zinc-blende ZnS by HSE06+BSE => RI at 589 nm (incl. excitons) 2.604 [experimental value: refractive index = 2.364 (at 600 nm, minimum deviation in a prism)]